* HfAg3 intermetallic (space group P6_3/mmc): vdW-DF-cx (remark: doubtful: it includes the strain energy of another functional's geometry) E_form 0.14 eV per atom
* NiSbSe4 (space group P2/m), (001) biaxial strain, ε = +1.5%: revPBE electronic DOS in a window of about ±0.2 eV centered on the Fermi energy 0.552 states/eV per atom, ΔE vs. the undeformed cell 2.379 meV atom⁻¹, mean in-plane stress σ∥ (positive = tensile) 0.989 GPa
* Rh2O3(II)-type Ga2O3: GGA-PBEsol average volume per atom 9.4 Å3/atom; vs observed: Ga2O3 (C2/m): volume 10.44 Å³/atom (273 K, diffraction)
* CoPd2Mn intermetallic (space group Cm): revPBE calculated VBM–CBM gap 0.00 eV
* InGaO3 (indium gallium oxide) (space group R3c): HSE06@PBE calculated VBM–CBM gap 3.34 eV; vs observed: InGaO3 (β-Ga2O3 type, C2/m): band gap 3.3 eV (approximate)
* WNbCSi (space group R3m): PET-OMAD-S (machine-learned potential) E_form -0.24 eV per atom
* PtPdSi (platinum palladium silicide) (space group F-43m), uniaxial strain ∥ [001]: +3%: GGA-PBE average volume per atom 15.7 Å3/atom
* La8N4S3Se3 (space group Pm): PBE0@PBE calculated minimum direct band gap 3.118 eV